Computed values

Calculations on tetragonal BaPrRu4Si2As2 in P4/mmm, no. 123 with r2SCAN yield a modulus of rigidity (G) of 59 GPa and an E of 148 GPa. With HSE06, we obtain for orthorhombic PtTi9O20 in Cmmm, no. 65 a computed energy band gap of 2.51 eV. With r2SCAN, we obtain for Rb2MgSnO4 in I-4 a mass density of 4.32 g/cm³, an energy relative to the most stable decomposition products of 52 meV/atom and a cohesive energy Ec of 4.24 eV atom⁻¹. Calculations on orthorhombic BiSbSeS2 in Pnma, no. 62 with vdW-DF-cx yield an average volume per atom of 25.2 A^3/atom. With HSE06+D3, we obtain for orthorhombic PbBr2 in Pca21, no. 29 an E_form of -0.97 eV atom⁻¹. Experiment gives PbBr2 (Pnma) a formation enthalpy of -278.7 kJ/mol (standard enthalpy quoted from a thermochemical table). Calculations on Pa4Re7Ge6 in Im-3m with r2SCAN yield an E_form of -0.43 eV atom⁻¹. Calculations on tetragonal GeS2 in P42/nmc, no. 137 with r2SCAN+D4 yield an interlayer slip barrier per unit area of 3.83 meV Å⁻² and a sliding barrier ΔE_slide (larger value if there are two inequivalent gaps) of 3.83 meV Å⁻². With r2SCAN, we obtain for LaNiSb2 in P4/nmm a total magnetic moment per atom of 0.00 Bohr magnetons per atom. With r2SCAN, we obtain for triclinic Ni2Pd4Cu3In3 in P-1, no. 2 a mass density of 10.28 g/cm³, an energy relative to the most stable decomposition products of 62 meV/atom, a cohesive energy Ec of 3.99 eV atom⁻¹ and an electronic density of states at the Fermi level N(EF) of 0.23 per eV per atom. With r2SCAN+rVV10, we obtain for LaSiTe3 in R-3 an E_form of -0.92 eV atom⁻¹. Calculations on zavaritskite (BiOF) with r2SCAN+D4 yield a modulus of rigidity (G) of 34 GPa and an E of 93 GPa. With r2SCAN, we obtain for RePt2 in Immm a bulk modulus of 332 GPa. Calculations on orthorhombic LaNiRu in Imma, no. 74 with r2SCAN (remark: the magnetic order is undecided) yield a total magnetic moment per atom of 0.05 Bohr magnetons per atom. With r2SCAN+rVV10, we obtain for trigonal Li2Rh3Sn in P-3m1, no. 164 a total magnetic moment per atom of 0.00 Bohr magnetons per atom. Calculations on Ni6GeAsP in P-62c with r2SCAN yield an E_form of -0.35 eV atom⁻¹. Calculations on tetragonal LiScTiO4 in P4122, no. 91 with r2SCAN yield a modulus of rigidity (G) of 65 GPa and an E of 166 GPa. With r2SCAN+rVV10, we obtain for orthorhombic LiMg3InO5 in Cmcm, no. 63 a total magnetic moment per atom of 0.00 Bohr magnetons per atom. With r2SCAN, we obtain for orthorhombic Mn6SiB2 in Immm, no. 71 a max. atomic moment of 2.97 μ_B, a magnetisation μ0M of 0.00 T, an absolute spin polarisation at the Fermi level of 0.00 % and a FM stabilisation energy against the most favourable competing order of -86 meV per magnetic atom. Calculations on tetragonal NaSr4O4F in I4/m, no. 87 with r2SCAN yield an average volume per atom of 16.7 A^3/atom. Calculations on monoclinic ordered PdTe1.5S0.5 in P21, no. 4 with r2SCAN+rVV10 yield an E_form of -0.28 eV atom⁻¹. With r2SCAN, we obtain for the (001) facet of tetragonal Hf2OsBi in P4/mmm, no. 123 a surface formation energy of 0.12 J/m^2. Calculations on CsMo3Se3 in P63/m with r2SCAN+rVV10 yield a total magnetic moment per atom of 0.00 Bohr magnetons per atom. Calculations on orthorhombic Ni3O4 in Cmmm, no. 65 with r2SCAN+U yield a max. atomic moment of 1.66 μ_B, a magnetisation μ0M of 0.00 T and a FM stabilisation energy against the most favourable competing order of -105 meV per magnetic atom. Calculations on orthorhombic Ru7RhGe12 in P21212, no. 18 with r2SCAN yield a mass density of 9.16 g/cm³, an energy relative to the most stable decomposition products of 25 meV/atom, a cohesive energy Ec of 5.12 eV atom⁻¹ and an electronic density of states at the Fermi level N(EF) of 0.38 per eV per atom.